Computed values

formula; space group; system; theory; remark; result; measured
L12 Fe3Al; -; -; HSE06; doubtful: it includes the strain energy of another functional's geometry; formation energy from the elements -0.10 eV per atom; Fe3Al (Fm-3m): formation enthalpy = -78 kJ/mol (assessed experimental data)
orthorhombic BaPtAs2; Cmcm; -; PBEsol; -; formation energy from the elements -0.89 eV per atom; -
Ga2IBr; C2/m; -2.4% biaxial strain in the (001) plane, other dimensions held; HSE06+D3; -; calculated E_gap 1.26 eV; -
orthorhombic GaAsO4; C2221; -; SevenNet-l3i5+D3(BJ) (machine-learned potential); -; bulk modulus B0 21 GPa; -
tetragonal Hf2Sn; I4/mmm; (001) plane strained biaxially by +1.5%; MN15-L; doubtful: the average over energy may be far from the value at the Fermi level itself, and can even change the other way; D(E) averaged from about 0.2 eV below to about 0.2 eV above EF 0.460 states/eV per atom; -
C6Cl2N4S2; P21/c; -; r2SCAN+D3(BJ); doubtful; average electron effective mass 1.88 mₑ; -
La2PdAs2; P63/mmc; -; r2SCAN+rVV10; -; calculated E_gap 0.00 eV; -
tetragonal TiRh4Al5; P4/mmm; (001) plane strained biaxially by -2.25%; MS-B86bl; -; mean atomic volume 13.7 Å³ per atom; -
SrCoNi4; P-6m2; on the lattice of SrPtNi4; r2SCAN; -; total magnetic moment per atom 0.67 μB/atom; -
orthorhombic Mn3Zn11; Immm; (001) plane strained biaxially by -3%; LDA; -; calculated E_gap 0.00 eV; -
K2NiF4-type Ca2GeO4; -; (100) plane strained biaxially by -0.75%; PBEsol+D3; -; average electron effective mass 0.42 mₑ; -
hexagonal Ti4AlC2Se; P-6m2; -; GAM; -; D(E) averaged from about 0.2 eV below to about 0.2 eV above EF 0.254 states/eV per atom; -